{"compound": "CuGaSeTe", "space_group": "P4/mmm", "method": "DFT (r2SCAN)", "formation energy [eV atom⁻¹]": -0.18}
{"compound": "HfW2S3Se3", "system": "2D form", "method": "DFT (PBEsol)", "average nearest-neighbour interatomic distance [angstrom]": 2.458, "vertical distance between the top and bottom atoms [angstrom]": 3.507, "lattice parameter along the a axis [angstrom]": 3.309, "lattice parameter b [angstrom]": 17.28, "mean distance between the hafnium site and the 6 closest atoms [angstrom]": 2.573}
{"compound": "Li2MgZrO4", "space_group": "I-4m2", "system": "under uniaxial strain of -0.8% in the [001] direction", "method": "DFT (PBEsol)", "average ε∞": 4.047, "static refractive index n(0) averaged over directions": 2.012, "extraordinary minus ordinary refractive index": 0.026}
{"compound": "GeBi2Te4", "system": "2D form, in-plane strain: +1.5%, biaxial", "method": "DFT (PBE)", "average nearest-neighbour interatomic distance [angstrom]": 3.052, "vertical distance between the top and bottom atoms [angstrom]": 11.17, "shortest Ge–X distance (X in the first shell) [angstrom]": 2.876, "d_max from Ge to its first coordination shell [angstrom]": 2.876}
{"compound": "TiSTe", "space_group": "P3m1", "method": "rev-vdW-DF2", "volume per atom [Å^3/atom]": 22.7}
{"compound": "CdCr2S4 thiospinel", "system": "under biaxial strain of +1.5% in the (001) plane", "method": "DFT (PBE)", "density [g cm⁻³]": 4.130, "average nearest-neighbour interatomic distance [angstrom]": 2.435, "shortest Cd–X distance (X in the first shell) [angstrom]": 2.532, "d_max from Cd to its first coordination shell [angstrom]": 2.532, "out-of-plane strain ε⊥ for the (001) orientation [%]": -1.838, "experiment": "unstrained CdCr2S4 (spinel, Fd-3m): density = 4.23 g/cm³"}
{"compound": "ZrGeSi4N8", "space_group": "R3m", "method": "PW91", "calculated Eg^dir [eV]": 1.319}
{"compound": "Na2MgGeO4", "space_group": "Pmm2", "system": "at the lattice parameters of Na2CdGeO4", "method": "r2SCAN0", "calculated Eg^dir [eV]": 2.460}
{"compound": "CdCo3O4", "space_group": "Pm", "method": "DFT (PBE)", "remark": "not the ground state", "formation energy [eV atom⁻¹]": -0.68}
{"compound": "Cs2LiGaCl6", "space_group": "P4/mmm", "method": "DFT (PBEsol)", "hole effective mass (harmonic mean over directions) [m₀]": 1.499}
{"compound": "NbMoS2Se2", "space_group": "P3m1", "method": "PBE+D3(BJ)", "density [g cm⁻³]": 5.952, "average nearest-neighbour interatomic distance [angstrom]": 2.475, "lattice parameter along the a axis [angstrom]": 3.287, "lattice constant c [angstrom]": 12.25, "mean distance between the niobium site and the 6 closest atoms [angstrom]": 2.515}
{"compound": "Al3PAs2", "space_group": "P3m1", "method": "revPBE+D3(BJ)", "lowest optical-branch frequency at the BZ center (negative for an imaginary mode) [1/cm]": 66.86}
{"compound": "NbAs", "space_group": "P63/mmc", "method": "DFT (PBE)", "B0 [GPa]": 158, "experiment": "NbAs (tetragonal, I41md): bulk modulus = 180 GPa (high-pressure XRD)"}
{"compound": "AgInSe2", "space_group": "P4/mmm", "method": "DFT (PBE)", "density [g cm⁻³]": 6.874, "average nearest-neighbour interatomic distance [angstrom]": 2.812, "lattice parameter along the a axis [angstrom]": 4.044, "lattice constant c [angstrom]": 5.623, "mean distance between the indium site and the 6 closest atoms [angstrom]": 2.843, "experiment": "AgInSe2 (chalcopyrite, I-42d): density = 5.8 g/cm³"}
{"compound": "ZrS3", "space_group": "P21/m", "system": "at the lattice parameters of ZrSe3", "method": "hybrid DFT (HSE06)", "calculated Eg^dir [eV]": 2.189, "experiment": "unstrained ZrS3 (ZrSe3 type, P21/m): smallest direct gap = 2.57 eV (single crystal, E perpendicular to b, optical absorption)"}
{"compound": "WZ InAs", "system": "under biaxial strain of +1.2% in the (11-20) plane", "method": "SevenNet-l3i5 (machine-learned potential)", "volume per atom [Å^3/atom]": 30.0, "experiment": "unstrained InAs (F-43m): volume = 27.79 Å³/atom (diffraction)"}
{"compound": "SnHfO2S", "space_group": "P4/mmm", "system": "at 2 GPa", "method": "DFT (r2SCAN)", "volume per atom [Å^3/atom]": 16.8}
{"compound": "WCoAl10", "space_group": "R-3", "method": "DFT (PBE)", "volume per atom [Å^3/atom]": 15.1}
{"compound": "ordered Zr0.4Ti0.6N", "space_group": "R-3m", "method": "DFT (r2SCAN)", "DOS within ~0.2 eV of EF [states/eV per atom]": 0.383}
{"compound": "Pd3Ag", "space_group": "I4/mmm", "method": "DFT (PBEsol)", "B0 [GPa]": 179}
{"compound": "La2TiNiO6", "space_group": "Fm-3m", "method": "DFT (PBEsol)", "formation energy [eV atom⁻¹]": -2.90}
{"compound": "MgCo6P4", "space_group": "P-6m2", "system": "under uniaxial strain of +1% in the [0001] direction", "method": "DFT (r2SCAN)", "volume per atom [Å^3/atom]": 11.1, "experiment": "unstrained MgCo6P4 (P-6m2): volume = 11.62 Å³/atom (diffraction)"}
{"compound": "Ir3Te5Se", "space_group": "Cm", "system": "+1.6% biaxial (010) strain at constant perpendicular cell length", "method": "DFT (PBE)", "DOS within ~0.2 eV of EF [states/eV per atom]": 0.210, "E_strain [meV per atom]": 7.725, "direction-averaged in-plane stress σip (positive for tension) [GPa]": 3.145}
{"compound": "Cs2LiLuCl6", "space_group": "R-3m", "method": "rSCAN", "hole effective mass (harmonic mean over directions) [m₀]": 1.739}
{"compound": "CoPt2NiSi2", "space_group": "R3m", "method": "DFT (r2SCAN)", "lattice parameter along the a axis [angstrom]": 3.808, "lattice constant c [angstrom]": 19.60, "density [g cm⁻³]": 11.42, "average nearest-neighbour interatomic distance [angstrom]": 2.287, "shortest Co–X distance (X in the first shell) [angstrom]": 2.234, "d_max from Co to its first coordination shell [angstrom]": 2.314}
{"compound": "CoPtPdAg", "space_group": "Pmmm", "method": "DFT (PBEsol)", "net magnetization [μB/atom]": 0.67}
{"compound": "MgZr11Si8", "space_group": "P4/m", "system": "at the lattice parameters of MgTi11Si8", "method": "optB88-vdW", "DOS within ~0.4 eV of EF [states/eV per atom]": 0.501}
{"compound": "Si5GeN8", "space_group": "Pm", "method": "DFT (LDA)", "electron band mass [m₀]": 0.51}
{"compound": "La2CH2", "space_group": "I-4m2", "method": "PET-OMAD-S (machine-learned potential)", "formation energy [eV atom⁻¹]": -0.05}
{"compound": "magnesiochromite (MgCr2O4)", "method": "PET-OMat-S (machine-learned potential)", "remark": "not the ground state", "volume per atom [Å^3/atom]": 10.9, "experiment": "volume = 10.32 Å³/atom (293 K, diffraction)"}
{"compound": "Bi3AlO6", "space_group": "Imm2", "method": "DFT (PBEsol)", "electron band mass [m₀]": 0.79}
{"compound": "NaBiO2", "space_group": "R-3m", "method": "hybrid DFT (HSE06)", "calculated electronic band gap [eV]": 1.88}